First-principles data

At the r2SCAN meta-GGA level, PdInSb (No. 39) shows an atomic volume of 21.8 Å^3/atom.

At the r2SCAN meta-GGA level, ZnInSbTe (No. 31) shows an atomic volume of 31.9 Å^3/atom.

At the r2SCAN+rVV10 level, RbBaPdTaO6 (No. 216) shows an atomic volume of 12.9 Å^3/atom.

According to r2SCAN meta-GGA, K4Hf3Ti9N16 (No. 1) has an atomic volume of 11.8 Å^3/atom.

According to r2SCAN meta-GGA, Lu3AsSe3 (I4132) has an atomic volume of 25.9 Å^3/atom.

According to r2SCAN meta-GGA, Ru2PtZn6 (No. 139) has an atomic volume of 13.7 Å^3/atom.

At the r2SCAN+D4 level, As2Se2S (No. 62) shows an atomic volume of 24.6 Å^3/atom.

At the r2SCAN+D4 level, Y2Cu2O2(OH)SeS (R-3m) shows an atomic volume of 14.8 Å^3/atom.

According to r2SCAN+U+rVV10, Cu9O10 (No. 2) has an atomic volume of 10.6 Å^3/atom.

According to r2SCAN meta-GGA, RbBa2AgHg2Se2S2F2 (No. 12) has an atomic volume of 26.5 Å^3/atom.

According to r2SCAN+rVV10, Cu2Al2Si5Se10 (C2) has an atomic volume of 24.4 Å^3/atom.

According to r2SCAN meta-GGA, Sc3InO6 (No. 73) has an atomic volume of 12.2 Å^3/atom.

At the HSE06+D3 level, HgCd3Ge2S8 (P-4) shows an atomic volume of 24.1 Å^3/atom.

According to r2SCAN meta-GGA, Mn3Fe9Co (No. 1) has an atomic volume of 12.0 Å^3/atom.

At the r2SCAN meta-GGA level, MnNiAl2 (No. 166) shows an atomic volume of 12.8 Å^3/atom.

According to r2SCAN meta-GGA, Cr4GeS8 (No. 119) has an atomic volume of 18.5 Å^3/atom.

According to r2SCAN meta-GGA, Pt6PbSn (I4/mmm) has an atomic volume of 18.5 Å^3/atom.

According to r2SCAN meta-GGA, VW4Bi (No. 129) has an atomic volume of 18.1 Å^3/atom.

At the r2SCAN meta-GGA level, Na3Y4AgSe2S6 (No. 166) shows an atomic volume of 23.1 Å^3/atom.

According to r2SCAN meta-GGA, Ta2NbN3 (No. 63) has an atomic volume of 10.6 Å^3/atom.

At the r2SCAN meta-GGA level, MnFe4Al (Pmma) shows an atomic volume of 12.3 Å^3/atom.

At the r2SCAN+rVV10 level, K6Sc3Sb7Se18 (No. 162) (spin-unpolarized) shows an atomic volume of 27.6 Å^3/atom.

At the r2SCAN+rVV10 level, TaMoTe2S2 (No. 164) shows an atomic volume of 22.5 Å^3/atom.

At the r2SCAN+rVV10 level, TiF4 (No. 139) (spin-unpolarized) shows an atomic volume of 11.8 Å^3/atom.

According to r2SCAN meta-GGA, Sc2Hf3P6 (No. 12) has an atomic volume of 19.8 Å^3/atom.

At the r2SCAN+U level, Sr8Ti7O20(O2)2 (No. 64) shows an atomic volume of 12.0 Å^3/atom.

According to r2SCAN+U, CaNdNiTaO6 (No. 2) has an atomic volume of 12.1 Å^3/atom.

At the r2SCAN meta-GGA level, LuY9Co8Al6 (No. 6) shows an atomic volume of 19.5 Å^3/atom.

According to r2SCAN meta-GGA, W4CoB4 (No. 12) has an atomic volume of 10.2 Å^3/atom.

According to r2SCAN meta-GGA, NaAlSi2As4 (No. 82) has an atomic volume of 23.2 Å^3/atom.

At the r2SCAN+U+rVV10 level, CoCrO4 (No. 148) shows an atomic volume of 16.3 Å^3/atom. Measurements on CoCrO4 (Cmcm) find a volume of 11.92 Å³/atom (diffraction).

At the r2SCAN+rVV10 level, ReSb5O12(SO4)4 (R3) shows an atomic volume of 12.2 Å^3/atom.